r2SCAN, for the best-conducting or the mean polarisation predicts that Mg3TiO4 [Pm-3m, No. 221] has a photon energy at which transitions between bands give an ε2 of 1 for the best-conducting or the mean polarisation of 6.55 eV and an energy of the lowest plasmon for the best-conducting or the mean polarisation of 2.25 eV.
r2SCAN gives Li18ZnNi3Mn4(CO3)8F18 [P3, No. 143] (remark: the magnetic order is undecided) a largest atomic moment of 4.22 μB, a magnetisation of 0.03 T and a lead of parallel spins over the best other order of -11 meV per magnetic atom.
HSE06+D3 gives Bi2SF4 [R-3m, No. 166] a formation energy of -1.91 eV per atom.
HSE06 predicts that LuCuMgTe3 [R3m] has a computed band gap of 1.49 eV.
HSE06 gives AgZnSi3AsP4 [P1, No. 1] (temperature: 300, grain: 50) a lattice thermal conductivity along c at 300 K by the Boltzmann equation in HSE06 of 10.92 W/(m K) and a share of the lattice thermal conductivity in HSE06 at 300 K that is left in grains of 50 nm of 23 %.
Boltzmann equation in PET-MAD, on a structure that the potential relaxed and DFT didn't, with Tl's mass set to 114.8 gives TlCuTe2 [P-4m2, No. 115] (temperature: 300, mass of: Tl, mass: 114.8) a share of the lattice thermal conductivity that is tunnelling between modes at 300 K by the Boltzmann equation in a learned potential, with one element's mass changed of 0.60 %, a share of the heat-carrying phonons' scattering that is by four-phonon collisions at 300 K by the Boltzmann equation in a learned potential, with one element's mass changed of 20.3 %, a free path beyond which half of the heat is carried at 300 K by the Boltzmann equation in a learned potential, with one element's mass changed of 75.1 nm, a lattice thermal conductivity along a at 300 K by the Boltzmann equation in a learned potential, with one element's mass changed of 7.57 W/(m K), a lattice thermal conductivity along b at 300 K by the Boltzmann equation in a learned potential, with one element's mass changed of 7.57 W/(m K) and a lattice thermal conductivity along c at 300 K by the Boltzmann equation in a learned potential, with one element's mass changed of 5.69 W/(m K).
r2SCAN+rVV10 gives HgCdS2 [I-42d] a shear modulus of 15 GPa and a Young's modulus of 41 GPa.
r2SCAN+rVV10 predicts that Ca2SnSiO4IBr [P-1, No. 2] has a formation energy of -2.55 eV per atom.
r2SCAN gives BeGa2O4 [P21/m, No. 11] a density of 4.49 g/cm³, an energy above competing phases of 55 meV/atom and a cohesive energy of 5.26 eV/atom.
isotropic Eliashberg theory in r2SCAN gives Ti2CN [R-3m, No. 166] a superconducting temperature by isotropic Eliashberg theory in r2SCAN, with any correction for spin-orbit coupling of 2.0 K.
r2SCAN+D4 gives iodine bromide [Pnma, No. 62] a computed band gap of 1.47 eV.
r2SCAN gives NiB12 (02-21) [R-3m, No. 166] (no spin) a surface energy of 1.46 J/m².
r2SCAN predicts that rhodium vanadate [I41md, No. 109] has a computed band gap of 0.36 eV.
HSE06+D3 gives MgMo2(OH)Te4Cl [P3m1, No. 156] a volume of 19.2 Å³ per atom.
r2SCAN predicts that BaFe2N2 [Cmmm, No. 65] has a volume of 16.8 Å³ per atom.
r2SCAN+rVV10 gives In3Se4 [P-3m1, No. 164] a ratio of the second-greatest to the greatest of the three principal plasma energies of 1, a share of sunlight that a flat surface absorbs of 74 %, a transmittance of daylight through a film 10 nm thick of 80 %, a plasmonic quality −ε1/ε2 at 633 nm of 0.00, a reflectance at 633 nm of 19 % and a contrast of the reflectance between polarisations at 633 nm of 4 points.
r2SCAN gives La2Au6Cd [Fmmm, No. 69] (no spin) a formation energy of -0.66 eV per atom.
r2SCAN predicts that MoHS [Pm, No. 6] has a formation energy of -0.22 eV per atom.
r2SCAN predicts that glaserite-type K3HoV2O8 has a density of 3.76 g/cm³ and an energy above competing phases of -30 meV/atom.
r2SCAN gives Pd2TiO6 [Pnnm, No. 58] a density of 6.24 g/cm³ and a cohesive energy of 4.71 eV/atom.
r2SCAN+rVV10 predicts that NbRhGe [Pnma] has a bulk modulus of 227 GPa.
r2SCAN+rVV10 predicts that AlGeTe [R-3m] has a volume of 28.1 Å³ per atom.
Measurements on CuAlTe2 (I-42d) find a thermal conductivity of 5.6 W/(m K) (300 K, less the electrons' part). r2SCAN gives copper aluminum telluride [P-4m2, No. 115] (temperature: 300) a lattice thermal conductivity in its best direction at 300 K by the Boltzmann equation in r2SCAN of 13.96 W/(m K), a mean lattice thermal conductivity with one isotope of each element at 300 K by the Boltzmann equation in r2SCAN of 13.29 W/(m K), a share of the heat-carrying phonons' scattering that is by four-phonon collisions at 300 K by the Boltzmann equation in r2SCAN of 18.6 %, a free path beyond which half of the heat is carried at 300 K by the Boltzmann equation in r2SCAN of 103.2 nm, a lattice thermal conductivity along a at 300 K by the Boltzmann equation in r2SCAN of 13.96 W/(m K) and a lattice thermal conductivity along b at 300 K by the Boltzmann equation in r2SCAN of 13.96 W/(m K).
TASK gives GaAl6Sb7 [R3, No. 146] a computed excess of the least direct gap over the band gap in TASK of 0.42 eV.
Boltzmann equation in PET-MAD, on a structure that the potential relaxed and DFT didn't predicts that FeNiSb6 [Pn-3, No. 201] (temperature: 300, grain: 50) has a mean lattice thermal conductivity in grains of 50 nm at 300 K by the Boltzmann equation in a learned potential of 2.21 W/(m K).
r2SCAN predicts that B22P4S3 [C2/m] has a computed least direct gap of 2.44 eV.
r2SCAN+U gives AgFePtO4 [P2/m] a density of 7.02 g/cm³ and an energy above competing phases of 51 meV/atom.
r2SCAN+rVV10 predicts that Sb2SiO5 (100) [C2/c, No. 15] has an ionization energy of 7.34 eV.
r2SCAN+rVV10 gives KHf2SbS6 [P-31m, No. 162] a bulk modulus of 29 GPa.
r2SCAN predicts that Mn3FeNi6 [Cm] has a shear modulus of 76 GPa and a Young's modulus of 198 GPa.
HSEsol predicts that Mg2ZnS3 [Cmc21, No. 36] has a magnetic moment of 0.00 μB per atom.
r2SCAN+rVV10 gives PbCdSiSe4 [Fdd2, No. 43] a volume of 26.9 Å³ per atom.